C4H4GaI3N2 (No. 2), biaxially strained by +1.6% in the (001) plane by r2SCAN+D3(BJ) => mean atomic volume 20 Å3/atom; vs measured: unstrained C4H4GaI3N2 (P-1): volume = 19.56 Å³/atom (123 K, diffraction)
MnCoPdAu6 (No. 8) by HSE06 hybrid DFT (remark: doubtful: the cells may be in different spin or electronic states, so their differences needn't come from the stated change) => total magnetic moment per atom 0.7 μ_B/atom
HfCr4Al3 (No. 123) by PBEsol+DMFT => calculated bandgap 0.0 eV
KVCl6 (No. 216) by AM05 (remark: doubtful) => hole eff. mass (directional harmonic avg.) 1.945 m₀
C16H11N3 (P-1), at 1 GPa by r2SCAN meta-GGA (remark: doubtful) => m_e* 5.88 m₀
W3SeS (No. 63), using the Nb3SeS cell parameters by BEEF-vdW (remark: doubtful) => average DOS within approximately ±0.2 eV of the Fermi level 0.951 states/eV per atom
InBNSb (P3m1) by DFT-LDA (remark: doubtful: it includes the strain energy of another functional's geometry) => enthalpy of formation 0.2 eV per atom
CuInSn2O6 (No. 146) by HSE06 hybrid DFT (remark: doubtful) => calculated bandgap 0.4 eV
CAl4Cl6O (No. 160) by HSE06 hybrid DFT => calculated smallest valence-to-conduction band gap at the same k-point 3.369 eV
MgSnF6 (magnesium hexafluorostannate) (No. 149) by HSE06 hybrid DFT => calculated bandgap 7.5 eV
full-Heusler VFe2Al, (001) plane strained biaxially by +1%, remaining dimensions unchanged by PET-OMat-S (machine-learned potential) => strain-induced change in total energy 3.634 meV/atom, average in-plane stress (σ_xx + σ_yy)/2 (tensile > 0) 4.944 GPa
4H-tin disulfide, +2% axial strain in the [11-20] direction by DD-r2SCANH => photon energy at which the absorption coefficient reaches 10 μm⁻¹ 3.439 eV, power reflection coefficient at 589 nm 20.99 %, n(589 nm) 2.691, k (589 nm) 0.000, n(193 nm) 3.243, k (193 nm) 1.627; vs measured: unstrained SnS2 (P-3m1): refractive index = 2.16 (at 589 nm, least principal value)